First-principles data

1. Ru impurity in the Σ27 (115)/[1-10] symmetrical tilt grain boundary of fcc Cu, area per solute atom of 1.00 nm²: DFT (PBEsol) (remark: the same calculation in r2SCAN missed its lab check) minimum segregation energy over all sites, relative to a substitutional site in bulk Cu (negative if bound) -0.19 eV
2. loss of one H atom from adsorbed CH<sub>3</sub>CH<sub>2</sub>CH<sub>3</sub> to the Al/Rh-terminated RhAl(110) surface, leaving CH<sub>3</sub>CH<sub>2</sub>CH<sub>2</sub>* and H*: r2SCAN+rVV10//rev-vdW-DF2 (remark: the same calculation in rev-vdW-DF2 missed its lab check) forward activation barrier from the adsorbed reactant 0.82 eV, E<sub>TS</sub> − E(gas-phase reactant) 0.36 eV
3. gas-phase reaction Ru(C2H5)Cp(CO) + Si(OH)2(OSiH3)2 → RuH(OSi(OH)(OSiH3)2)(C2H5)Cp(CO), second reactant: a molecular model of a geminal silanol; surface modeled: silica: ωB97X-D3(BJ) (remark: a species has a lower, rearranged form) H–O distance in the product (broken bond) 2.30 Å, Mayer bond order (MBO) of the cleaved H–O bond in the product 0.00, distance between the newly bonded Ru and H atoms in the product 1.58 Å, Mayer's bond order for the new ruthenium-hydrogen bond in the reaction product 0.76, distance between the newly bonded Ru and O atoms in the product 2.05 Å, Mayer's bond order for the new ruthenium-oxygen bond in the reaction product 0.55
4. BCl<sub>3</sub> on W(110) precovered with 0.5 ML O in threefold hollow sites, (2×1) cell, coverage 0.88 per nm², reacted: split into BCl2 (on O) and Cl (on W), 1 B-Cl bond opened: rev-vdW-DF2 (remark: not checked against measurements; other products may be lower) reactive adsorption energy from the gas (negative if exothermic) -1.53 eV
5. tetragonal (P42/nmc) ZrO2 with Ga on 6.25% of the cation sites and Ta on 6.25% of the cation sites, stress-free, one quasi-random Zr28Ga2Ta2O64 cell: DFT-LDA (remark: the same calculation in r2SCAN+rVV10 missed its lab check) energy difference from the polar Pca2_1 phase, E − E(Pca2_1) -7.1 meV per formula unit
6. substitutional ruthenium on an zirconium site in a-Zr<sub>41</sub>Si<sub>11</sub>N<sub>48</sub>, averaged over the different sites: RPBE on r2SCAN geometries (remark: not checked against measurements; a learned potential made the glass; some hops don't start from their lowest state; some hops differ from the host atom's; sites were chosen for an easy hop of the host's atom) binding energy to a neighboring Zr vacancy (positive = attractive) -0.44 eV
7. TaAs [I4<sub>1</sub>md]: DFT (r2SCAN) (remark: not checked against measurements) bulk ballistic conductance per unit area along [100] at 300 K 0.0408 ×10¹⁵ S/m²
8. methylated amorphous SiO2 (a model of SiOCH), with 2.8 Si-CH3 and 1.4 OH per nm², Co(CO)3(NO) adsorbed, 1.45 nm² cell: transition-state theory on HSE06-D3(BJ)//r2SCAN+rVV10 (remark: not checked against measurements; its electronic state is in doubt; one patch of a glass that a learned potential made; the slab may have a lower form) Arrhenius activation energy for molecular desorption (250 °C) 0.46 eV, log10 of the first-order rate constant for molecular desorption in s⁻¹ at 150 °C 11.4, log10 of the first-order rate constant for molecular desorption in s⁻¹ at 250 °C 12.5
9. surface formed by adsorbing H atoms on bare amorphous InGaZnO<sub>4</sub> at an areal density of 6.9 nm⁻², 1.16 nm² slab cell: r2SCAN+rVV10 (remark: a rebuilt layer, which a real surface needn't reach; one patch of a glass that a learned potential made) initial-state mean Bader charge of the surface zinc atoms that go on to bond 1 added H 1.28 e, mean atoms-in-molecules (AIM) Bader charge after the modification for surface Zn having 1 added H in its coordination shell 1.20 e, mean d(Zn–O) of intact back bonds, pre-modification, surface Zn receiving 1 added H 1.912 Å, average length of the unbroken Zn–O back bonds after surface modification, for surface Zn atoms with 1 added H attached 1.962 Å
10. diamond cubic Si, Al<sub>Si</sub>-Zn<sub>Si</sub> complex, charge 0, spin 1/2, about Cs symmetry, nucleus: Si with 4 Si at 2.35 to 2.36 Å, 3.8 Å from the atom with the most spin, mean of 2 alike: hybrid DFT (HSE06) (remark: the cell is far too small for this state; the isotropic part lacks core polarization) smallest-magnitude principal value of the ²⁹Si hyperfine tensor -1.24 MHz, ²⁹Si A-tensor principal component of second-largest magnitude -1.61 MHz, ²⁹Si principal hyperfine coupling constant of largest magnitude -12.8 MHz
11. a-In<sub>2</sub>O<sub>3</sub>, In atom (bonded to 6 O; 3.90 Å from the defect) at interstitial H (charge -1; as a hydroxyl; nearest metals In at 2.6 Å, In at 2.7 Å, In at 3.0 Å, In at 3.1 Å and In at 3.2 Å): HSE06 on r2SCAN geometries (remark: such values missed their lab check, which had only other elements; a learned potential made the glass; it may ionize in a larger cell; metals trap two of the electrons, and in HSE06 such forms are almost never as stable as charge +1; includes a lasting rearrangement of the glass) ¹¹⁵In NMR quadrupolar coupling parameter C_Q 140 MHz
12. reaction TiCpNCl2* → TiNCl2* + (Cp)* on N/Ti-terminated TiN(100): rev-vdW-DF2 (remark: this method missed its lab check) forward activation barrier from the adsorbed reactant 1.80 eV
13. AlMe2Cl adsorbed on a free sheet of graphene, undissociated, 0.77 molecules/nm²: rev-vdW-DF2//r2SCAN+rVV10 (remark: not checked against measurements) adsorption energy referenced to half a gas-phase [AlMe2Cl]2 molecule 0.16 eV
14. unsupported 5-cation-layer (111) slab cleaved from ferroelectric o-HfO<sub>2</sub> (Pca21), polar along c, each face carrying 4 H<sub>2</sub>O per 45 Å² cell, with 1 H⁺ fewer on the positive face and 1 more on the negative face: r2SCAN+rVV10 (remark: not checked against measurements) cation layer 1–2 spacing (numbering from the +P face) 2.943 Å, cation layer 2–3 spacing (numbering from the +P face) 2.940 Å, cation layer 3–4 spacing (numbering from the +P face) 2.938 Å, cation layer 4–5 spacing (numbering from the +P face) 2.930 Å
15. single-layer SnS sheet with the SnS-type lattice, in a form with no polar shift, on the polar form's lattice: DFT-LDA (remark: not checked against measurements) total energy with respect to the polar structure 0.85 meV per 4-atom cell
16. gas-phase Cl⁻ elimination from CoCl<sub>2</sub>(OH<sub>2</sub>)⁻ (a complex of weakly interacting fragments) to form CoCl(OH<sub>2</sub>): ωB97M-V//ωB97X-D3(BJ) (remark: not checked against measurements) 0 K dissociation energy 2.35 eV
17. V2N [P-31m], W migration by the interstitial mechanism: DFT (r2SCAN) Bader charge on W in the most stable configuration -0.10 e, local magnetic moment on W in the most stable configuration 0.0 Bohr magnetons, ground-state relaxation volume 17.3 Å³, shortest W-N distance in the lowest-energy state 2.04 Å, shortest W-V distance in the lowest-energy state 2.60 Å
18. sinoite (Si<sub>2</sub>N<sub>2</sub>O), P<sub>Si</sub>, charge 0, spin 1/2, about C1 symmetry, nucleus: N with 1 P at 1.70 Å and 2 Si at 1.73 to 1.75 Å, 1.7 Å from the atom with the most spin: DD-PBE0 on HSE06 geometries (remark: this charge is never the stable one) ¹⁴N isotropic hyperfine coupling constant 23.9 MHz, nitrogen-14 anisotropic hyperfine parameter (A∥ − a)/2 1.97 MHz, quadrupolar coupling constant C<sub>Q</sub> for nitrogen-14 -3.05 MHz, Voronoi spin population of the atom 0.046 electrons
19. gas-phase dissociative ionization e⁻ + AlCl2(dmae) → AlCl(dmae) + Cl⁺ + 2 e⁻, dmae: 2-dimethylaminoethoxo: PBE0-D3(BJ)//ωB97X-D3(BJ) (remark: not checked against measurements) thermochemical onset at 0 K 18.25 eV
20. bare C54-TiSi2(001), C atom (bonded to H and 2 C; 3.0 Å above the adsorbate-free surface's top heavy atom) of intact adsorbed pyridine, coverage 0.64 per nm²: r2SCAN on r2SCAN+rVV10 geometries (remark: the thin slab distorts; the surface is metastable, as it has a lower form) ground-state QTAIM charge of C -0.01 e, Bader charge on core-ionised C, counting the hole's positive charge -1.27 e, core-hole-induced increase in the adsorbate's Bader electron count (overestimates CT) 0.96
21. hydroxylated α-Al<sub>2</sub>O<sub>3</sub>(0001) with a bridging OH density of 15.3 nm⁻², band of the bend of OH bonded to two Al (the highest in wavenumber of 3 such; 4 modes per cell) at the reacting site before the step O-H* + O-HfCl3* → (O)2HfCl2* + HCl (earlier: HfCl4 binds at O-H and loses Cl as HCl), 1.4 nm² per periodic cell: DFT (PBEsol) (remark: not checked against measurements; rough, from few k-points) IR band intensity per simulation cell (sum over both field directions parallel to the surface) 640 km/mol
22. oxygen interstitial (O_i) in a-In-Ga-Zn-O with In:Ga:Zn = 5:1:6, at a site where it rests at charge 0 as a peroxide ion, with O bonded to Zn at 1.97 Å, Zn at 1.99 Å, and O bonded to In at 2.15 Å, In at 2.24 Å: HISS (remark: a learned potential made the glass; not checked against measurements, and a related check on crystals missed; a single hole may be bound too weakly; one site in one model) E<sub>CBM</sub> - E(0/-) 0.18 eV, E<sub>CBM</sub> - E(-/2-) 1.40 eV, E(0/-) - E<sub>VBM</sub> 2.92 eV, E(-/2-) - E<sub>VBM</sub> 1.70 eV
23. dissociation of adsorbed cyclo[CH(SiI)CHCHCHCH] into adsorbed Cp and SiI on Si-terminated PtSi(011) (lattice parameters b < a < c): harmonic transition-state theory on rev-vdW-DF2 (remark: this method missed its lab check on barriers) log10 of the forward rate constant in s⁻¹ at 200 °C 6.7, log10 of the forward rate constant in s⁻¹ at 300 °C 7.9, log10 of the forward rate constant in s⁻¹ at 400 °C 8.8, log10 of the reverse rate coefficient in s⁻¹ per surface site at 300 °C, for unit coverages of the reacting species 10.3
24. MoPt<sub>2</sub> [Immm], lattice constants ordered as a < b < c: DFT (r2SCAN) (remark: the lattice has imaginary phonons at 295 K in one or more functionals) cell parameter a 2.760 Å, b-axis lattice constant 3.954 Å, c lattice constant 8.308 Å; vs experimental value: a = 2.748, b = 3.915, c = 8.238 Å (diffraction, on the paper's own axes)